Co3NiN (space group Pm-3m, #221) was studied in DFT (PBE), where its ΔHf equals 0.1 eV/atom.
Within PBE+U, BaLaMn2O6 (space group R-3, #148) is found to have a ΔHf of -2.6 eV/atom.
Within r2SCAN meta-GGA, K2Cr4O13 (space group C2, #5) is found to have a magnetic moment of 0.0 Bohr magnetons per atom.
Within r2SCAN meta-GGA, HfTi2Nb4P (space group Cmcm, #63) (without spin polarization) is found to have a ΔHf of -0.4 eV/atom.
Within HSE06 hybrid DFT, YThTaO6 (space group P1, #1) is found to have a magnetic moment of 0.0 Bohr magnetons per atom.
Within DFT (PBE), Cs3Ag3P2 (space group R-3m) is found to have a cell volume per atom of 33 Å^3/atom.
Within r2SCAN+U, Fe3Si2O8 (space group C2/m, #12) is found to have a magnetic moment of 0.0 Bohr magnetons per atom.
Within r2SCAN meta-GGA, NbWC (space group P4/nmm, #129) is found to have a ΔHf of -0.4 eV/atom.
Within DD-r2SCANH with spin-orbit coupling, Ba2LaBiO6 (space group R-3, #148) is found to have a difference between the lowest direct and fundamental band gaps (E_dir − Eg) in DD-r2SCANH of 0.36 eV.
When KBeH3 (P21/c) is measured, the volume is 16.82 Å³/atom (diffraction). KBeH3 (space group P212121, #19) was studied in r2SCAN+rVV10, where its cell volume per atom equals 13 Å^3/atom.
K3Na2Se4I (space group P63/mmc, #194) was studied in HSE06, on r2SCAN+rVV10's cells, where its pressure derivative of the HSE06 energy gap equals 0.9 meV per GPa.
KCu2VS4 (space group Ama2, #40) was studied in r2SCAN, on the structure from r2SCAN, of the electrons alone, at long wavelengths, where its r2SCAN refractive index equals 2.365 and its Δn (r2SCAN) equals 0.294.